Computed values

According to PBEsol, orthorhombic Mn3Fe2Ni2 [Imm2, #44] (remark: doubtful) has a mean atomic volume of 11 A^3/atom.
According to r2SCAN+D3(BJ), HfZrVTe6 [Cm] (spins ferromagnetic) has a mean atomic volume of 29 A^3/atom.
At the r2SCAN level, monoclinic ordered Mg0.6Zn0.3Hg0.1S0.2Te0.8 [Cm, #8] (biaxially strained by -2% in the (100) plane) shows a mean atomic volume of 29 A^3/atom.
At the PBEsol level, Sc2RePt3Si4 [P-4m2] shows a mean atomic volume of 16 A^3/atom.
According to vdW-DF2, GeSnS2Te2 [P-3m1] has a mean atomic volume of 29 A^3/atom.
At the r2SCAN+rVV10 level, tetragonal WSbBi [I4/mmm, #139] (+1.6% uniaxial strain parallel to [001]) shows a mean atomic volume of 26 A^3/atom.
According to r2SCAN+rVV10, orthorhombic Au2Cu3NiBi2 [Amm2, #38] has a mean atomic volume of 17 A^3/atom.
According to vdW-DF-cx, monoclinic MgAl [C2/m, #12] has a mean atomic volume of 20 A^3/atom.
According to PET-MAD-S 1.6 (machine-learned potential), cubic La2SbSe [Fd-3m, #227] (biaxially strained by -1.2% in the (001) plane) has a mean atomic volume of 31 A^3/atom.
According to PET-OMat-S (machine-learned potential), tetragonal AgSc2AsSe2 [I-4m2, #119] has a mean atomic volume of 28 A^3/atom.
At the PET-OMat-S (machine-learned potential) level, monoclinic ScZrCoSi2 [C2/m, #12] shows a mean atomic volume of 16 A^3/atom.
At the HSE06+D3 level, C7H6N4Se3 [P-1] shows a mean atomic volume of 14 A^3/atom.
At the AM05 level, triclinic MgGaF5 [P-1, #2] shows a mean atomic volume of 12 A^3/atom.
At the HSE06 level, cubic ordered Mg0.25Zn0.75S [P-43m, #215] shows a mean atomic volume of 21 A^3/atom.
According to PBEsol, rhombohedral SrMg2Au2Sn2 [R-3m, #166] has a mean atomic volume of 23 A^3/atom.
At the Stillinger-Weber (force field) level, trigonal ZnS (zinc sulfide) [P3m1, #156] (biaxially strained by +2% in the (10-10) plane) shows a mean atomic volume of 20 A^3/atom. When unstrained ZnS (8-layer polytype, P63mc) is measured, the volume is 19.71 Å³/atom (diffraction).
According to SevenNet-0 (machine-learned potential), orthorhombic NiAuIn [Imma, #74] (remark: doubtful: it relaxed to a cell whose proportions differ from the given one's by over 8%) has a mean atomic volume of 18 A^3/atom.
According to MACE-MPA-0 (machine-learned potential), monoclinic PdAuAg2Bi6 [P2, #3] has a mean atomic volume of 27 A^3/atom.
At the rVV10 level, hexagonal NbTe2 (niobium ditelluride) [P-6m2, #187] shows a mean atomic volume of 28 A^3/atom. Experimentally, NbTe2 (C2/m) has a volume of 26.20 Å³/atom (diffraction).
At the r2SCAN level, hexagonal ordered Cd0.5Zn0.5S0.5Se0.5 [P63mc, #186] (biaxially strained by +1% in the (10-10) plane) shows a mean atomic volume of 24 A^3/atom.
According to PET-MAD-S 1.6 (machine-learned potential), rhombohedral RuCoNi2Si8 [R-3m, #166] (at p = 3 GPa) has a mean atomic volume of 13 A^3/atom.
At the PET-MAD-S 1.6 (machine-learned potential) level, Cu2ZnGeS4 [Ama2] shows a mean atomic volume of 19 A^3/atom.
At the HSE06+D3 level, cubic Kr (krypton) [Fm-3m, #225] (at p = 1.5 GPa) shows a mean atomic volume of 40 A^3/atom.
According to rev-vdW-DF2, trigonal Ge3S2Te4 [P3m1, #156] (at p = 3 GPa) has a mean atomic volume of 23 A^3/atom.